Simulation summary

Formula  Space group  Case  lab value  Method  Remark  Result
RuPdSb  F-43m  -  -  PBEsol  -  DOS within ~0.2 eV of E_F 0.554 states/eV per atom; average band velocity magnitude at E_F 5.408 10⁵ m/s; modulus of rigidity (Hill average) 53.84 GPa; Hill-averaged Young's modulus 145.9 GPa; elastic stiffness constant C11 236.0 GPa; elastic stiffness constant C12 132.9 GPa
RuCu7  Fm-3m  -  -  LDA (VWN)  -  DOS within ~0.2 eV of E_F 0.678 states/eV per atom
MnVCo3Ni3  Amm2  -  -  r2SCAN  doubtful  DOS within ~0.2 eV of E_F 0.631 states/eV per atom; degree of spin polarisation around E_F -37.99 %; maximum atom-resolved spin moment 3.396 μ_B
La3Zn2N3P2  I4/mmm  -  -  r2SCAN  -  DOS within ~0.2 eV of E_F 0.395 states/eV per atom
Hf5TaVC3  P3m1  -  -  PBEsol  -  DOS within ~0.2 eV of E_F 0.593 states/eV per atom; degree of spin polarisation around E_F 0.06 %; maximum atom-resolved spin moment 0.932 μ_B
NbPd2Au  R-3m  at the lattice parameters of VPd2Au  -  LAK  -  DOS within ~0.2 eV of E_F 0.634 states/eV per atom; average band velocity magnitude at E_F 5.997 10⁵ m/s
MnNi7  Fm-3m  at 4 GPa  -  PBEsol+SOC  -  DOS within ~0.2 eV of E_F 1.245 states/eV per atom; maximum atom-resolved spin moment 3.120 μ_B; maximum absolute site-resolved orbital moment m_orb 0.062 μ_B
Ag3In2Sn2  I4mm  biaxially strained by +2% in the (001) plane, cell otherwise fixed  -  PBEsol  -  DOS within ~0.2 eV of E_F 0.333 states/eV per atom; energy relative to the unstrained structure 6.860 meV/atom; ⟨σ_∥⟩ (tension positive) 2.473 GPa
PbRhF6  R-3m  at the lattice parameters of BaRhF6  -  PBEsol  -  DOS within ~0.2 eV of E_F 0.787 states/eV per atom; degree of spin polarisation around E_F -94.53 %; maximum atom-resolved spin moment 0.655 μ_B
BeHgGe2As4  I-42m  -  -  optPBE-vdW  -  DOS within ~0.2 eV of E_F 0.100 states/eV per atom
NiZn2Cu4  R3m  -  -  LDA  -  DOS within ~0.2 eV of E_F 0.438 states/eV per atom
Nb2Hf2C3  R3m  -  -  r2SCAN  -  DOS within ~0.2 eV of E_F 0.366 states/eV per atom
Hf2Ge  I4/mcm  ε_biax = +1.6% in the (110) plane  -  PBEsol  doubtful  DOS within ~0.2 eV of E_F 0.416 states/eV per atom
Tl3GaAlSb5  Imm2  +1.6% biaxial strain in the (010) plane, other dimensions held  -  r2SCAN  -  DOS within ~0.2 eV of E_F 0.053 states/eV per atom; energy relative to the unstrained structure 5.071 meV/atom; ⟨σ_∥⟩ (tension positive) 1.459 GPa
L21 TiCo2Sn  -  -  ordered moment 1.03 μB (for Co, Moment per Co)  PBEsol  -  DOS within ~0.2 eV of E_F 0.427 states/eV per atom; average band velocity magnitude at E_F 2.666 10⁵ m/s; degree of spin polarisation around E_F 27.94 %; maximum atom-resolved spin moment 1.011 μ_B
CuMo8  I4/mmm  on the lattice of TiMo8  -  r2SCAN  -  DOS within ~0.2 eV of E_F 0.753 states/eV per atom; modulus of rigidity (Hill average) 76.91 GPa; Hill-averaged Young's modulus 207.2 GPa; elastic stiffness constant C11 320.6 GPa; elastic stiffness constant C12 187.2 GPa; elastic stiffness constant C13 154.5 GPa